Computed values

formula & symmetry & case & functional & result & experiment \\
\hline
Ni4GeSi & P-6m2 & at 6 GPa & DFT-PBE & lattice constant a 3.936 Å; lattice constant c 4.985 Å; density 8.329 g/cm³; mean distance to the nearest neighbour 2.331 Å; shortest distance from Ge to its first shell of neighbours 2.272 Å; longest distance from Ge to its first shell of neighbours 2.602 Å & - \\
MoWO5 & Fmm2 & - & DFT-PBEsol & lattice constant a 7.376 Å; lattice constant b 7.385 Å; lattice constant c 9.036 Å; density 4.855 g/cm³; mean distance to the nearest neighbour 1.865 Å & - \\
Pt1 S2 & P-3m1 & - & PBE+D3(BJ) & lattice constant a 3.580 Å; lattice constant c 4.664 Å; density 8.316 g/cm³; mean distance to the nearest neighbour 2.392 Å; shortest distance from S to its first shell of neighbours 2.392 Å; longest distance from S to its first shell of neighbours 2.392 Å & a = 3.537 Å (CdI2 type), density 7.66 g/cm³ (hexagonal, powder) \\
F8 Fe5 O2 & P2$_{1}$ & - & PBE+U & lattice constant a 7.999 Å; lattice constant b 4.773 Å; lattice constant c 10.06 Å; β of the conventional cell 107.7 ° & - \\
ordered Ge$_{0.875}$Sn$_{0.125}$ & P3m1 & +1.5% biaxial strain parallel to (0001) & DFT-PBE & lattice constant a 4.216 Å; lattice constant c 13.54 Å; density 4.997 g/cm³; mean distance to the nearest neighbour 2.527 Å; shortest distance from Sn to its first shell of neighbours 2.630 Å; longest distance from Sn to its first shell of neighbours 2.699 Å & - \\
C1 Ge1 Si1 Sn1 & Pmn2$_{1}$ & - & DFT-PBEsol & lattice constant a 3.100 Å; lattice constant b 8.588 Å; lattice constant c 5.049 Å; density 5.719 g/cm³; mean distance to the nearest neighbour 2.140 Å; shortest distance from Si to its first shell of neighbours 1.862 Å & - \\
Co2 Pr1 Zn2 & Cmcm & - & DFT-PBE & lattice constant a 5.994 Å; lattice constant b 10.11 Å; lattice constant c 5.680 Å & - \\
In2AlAsSb2 & Imm2 & -3% biaxial strain in the (001) plane & DFT-PBE & lattice constant a 4.337 Å; lattice constant b 4.376 Å; lattice constant c 19.53 Å; density 5.152 g/cm³; mean distance to the nearest neighbour 2.677 Å; shortest distance from As to its first shell of neighbours 2.543 Å & - \\
S5 Ta1 V1 & I4mm & - & DFT-PBE & lattice constant a 6.329 Å; lattice constant c 11.19 Å; density 2.907 g/cm³; mean distance to the nearest neighbour 2.240 Å; shortest distance from Ta to its first shell of neighbours 2.265 Å; longest distance from Ta to its first shell of neighbours 2.359 Å & - \\
ordered TiCl$_{1.5}$I$_{1.5}$ & Amm2 & - & rev-vdW-DF2 & lattice constant a 5.945 Å; lattice constant b 11.66 Å; lattice constant c 6.931 Å; density 4.028 g/cm³; mean distance to the nearest neighbour 2.551 Å & - \\
MgLa2Ge2 & P4/mbm & -1% uniaxial strain along [110] & DFT-PBEsol & lattice constant a 7.485 Å; lattice constant c 4.469 Å; density 5.934 g/cm³; mean distance to the nearest neighbour 2.846 Å; shortest distance from La to its first shell of neighbours 3.085 Å; longest distance from La to its first shell of neighbours 3.902 Å & unstrained MgLa2Ge2 (P4/mbm): a = 7.591, c = 4.486 Å (powder X-ray diffraction) \\
Hf2 Ni1 Pt1 Sn2 & R3m & +0.75% biaxial strain parallel to (0001) & DFT-PBEsol & lattice constant a 4.401 Å; lattice constant c 21.28 Å; density 11.84 g/cm³; mean distance to the nearest neighbour 2.636 Å; shortest distance from Pt to its first shell of neighbours 2.707 Å; longest distance from Pt to its first shell of neighbours 2.737 Å & - \\
Pb1 S1 Se1 Sn1 & R3m & - & DFT-PBEsol & lattice constant a 4.188 Å; lattice constant c 20.51 Å; density 6.986 g/cm³; mean distance to the nearest neighbour 2.925 Å & - \\
Na6 O1 S5 & P31m & -1% biaxial strain parallel to (0001) & DFT-PBEsol & lattice constant a 7.356 Å; lattice constant c 5.225 Å; density 2.131 g/cm³; mean distance to the nearest neighbour 2.260 Å; shortest distance from O to its first shell of neighbours 1.713 Å; longest distance from O to its first shell of neighbours 1.713 Å & - \\
Al1 B1 N4 Y2 & Cm & pressure: 2.5 GPa & DFT (r2SCAN) & lattice constant a 11.02 Å; lattice constant b 3.395 Å; lattice constant c 6.174 Å; density 4.380 g/cm³; mean distance to the nearest neighbour 1.771 Å; shortest distance from Y to its first shell of neighbours 2.163 Å & - \\
Cd1 Co2 Ti2 & P4/mbm & - & DFT-PBE & lattice constant a 7.125 Å; lattice constant c 2.882 Å & - \\
TiPb2S6 & P-3m1 & +1.5% biaxial strain in the (0001) plane & PBE+D3(BJ) & lattice constant a 3.738 Å; lattice constant c 16.53 Å; density 5.432 g/cm³; mean distance to the nearest neighbour 2.614 Å; shortest distance from Pb to its first shell of neighbours 2.670 Å; longest distance from Pb to its first shell of neighbours 2.677 Å & - \\
Ge2 Sb1 Te5 V1 & P3m1 & -1.5% biaxial strain parallel to (0001) & rev-vdW-DF2 & lattice constant a 4.098 Å; lattice constant c 16.89 Å; density 6.462 g/cm³; mean distance to the nearest neighbour 2.859 Å; shortest distance from V to its first shell of neighbours 2.753 Å; longest distance from V to its first shell of neighbours 2.839 Å & - \\
Nb1 S4 W1 & P-6m2 & -0.5% biaxial strain parallel to (0001) & PBE+D3(BJ) & lattice constant a 3.211 Å; lattice constant c 12.02 Å; density 6.269 g/cm³; mean distance to the nearest neighbour 2.432 Å; shortest distance from W to its first shell of neighbours 2.418 Å; longest distance from W to its first shell of neighbours 2.418 Å & - \\
As1 Br1 Cu1 Ga1 & I2$_{1}$2$_{1}$2$_{1}$ & -1.5% [100] uniaxial strain & DFT-PBE & lattice constant a 5.759 Å; lattice constant b 6.007 Å; lattice constant c 11.47 Å; density 4.822 g/cm³; mean distance to the nearest neighbour 2.444 Å; shortest distance from Cu to its first shell of neighbours 2.352 Å & - \\
Ba1 K1 O6 Ti2 & P4/mmm & +1.6% biaxial strain parallel to (001) & DFT (LDA) & lattice constant a 3.974 Å; lattice constant c 7.786 Å; density 4.972 g/cm³; mean distance to the nearest neighbour 2.119 Å; shortest distance from K to its first shell of neighbours 2.789 Å; longest distance from K to its first shell of neighbours 2.810 Å & - \\
ordered W$_{0.5}$Mo$_{0.5}$N & P-3m1 & -1% biaxial strain parallel to (0001) & DFT-PBE & lattice constant a 2.829 Å; lattice constant c 5.786 Å; density 12.75 g/cm³; mean distance to the nearest neighbour 2.180 Å; shortest distance from Mo to its first shell of neighbours 2.186 Å; longest distance from Mo to its first shell of neighbours 2.186 Å & - \\
Ag2 Sc1 & I4/mmm & - & DFT-PBE & lattice constant a 3.566 Å; lattice constant c 8.977 Å; density 7.585 g/cm³; mean distance to the nearest neighbour 2.930 Å; shortest distance from Ag to its first shell of neighbours 2.930 Å; longest distance from Ag to its first shell of neighbours 2.997 Å & a = 3.519, c = 8.992 Å (MoSi2 type) \\
ordered Ta$_{0.5}$Nb$_{0.5}$Al$_{3}$ & C2/m & - & DFT (r2SCAN) & lattice constant a 14.32 Å; lattice constant b 3.833 Å; lattice constant c 9.355 Å; density 5.774 g/cm³; mean distance to the nearest neighbour 2.708 Å; β of the conventional cell 102.4 ° & - \\